SrRu2P2 (I4/mmm)
functional: r2SCAN
lattice constant a: 4.032 Å
lattice constant c: 11.32 Å
experiment: a = 4.033, c = 11.135 Å (diffraction)

rhombohedral zinc orthogermanate, Al_Zn (site 1 of 2), substitution level 1/12
functional: r2SCAN
lattice constant a: 14.27 Å
lattice constant c: 9.513 Å
mean distance from the doped site to its 4 nearest neighbours: 1.785 Å
change in volume per atom: -0.263 %

SrTi4O8 (R-3m), Mn_Ti (site 1 of 2), substitution level 1/8
functional: r2SCAN
lattice constant a: 5.973 Å
lattice constant c: 17.97 Å
mean distance from the doped site to its 6 nearest neighbours: 2.126 Å
change in volume per atom: 2.284 %

ZrNb2N (P4/nmm)
functional: r2SCAN
lattice constant a: 3.313 Å
lattice constant c: 11.21 Å
density: 7.855 g/cm³
mean distance to the nearest neighbour: 2.319 Å
mean distance from Nb to its nearest neighbour: 2.469 Å

ZrNb3O6 (R-3), vanadium substituting for niobium, substitution level 1/12
functional: HSE06
lattice constant a: 8.132 Å
lattice constant c: 14.44 Å
mean distance from the doped site to its 5 nearest neighbours: 2.077 Å
change in volume per atom: -1.131 %

Ca3RhZn3 (P-1), La_Ca (8-fold site), substitution level 1/12
functional: PBEsol
lattice constant a: 4.078 Å
lattice constant b: 5.760 Å
lattice constant c: 14.71 Å
mean distance from the doped site to its 8 nearest neighbours: 3.100 Å
change in volume per atom: 0.404 %

silicon(IV) oxide (Ibam), Fe_Si (site 2 of 2), substitution level 1/12
functional: HSE06
lattice constant a: 5.077 Å
lattice constant b: 11.01 Å
lattice constant c: 8.964 Å
mean distance from the doped site to its 4 nearest neighbours: 1.759 Å
change in volume per atom: 2.321 %

RuCu3O6 (R-3), Fe_Ru (site 2 of 2), substitution level 1/4
functional: r2SCAN
lattice constant a: 8.688 Å
lattice constant c: 9.111 Å
mean distance from the doped site to its 6 nearest neighbours: 1.883 Å
change in volume per atom: -1.353 %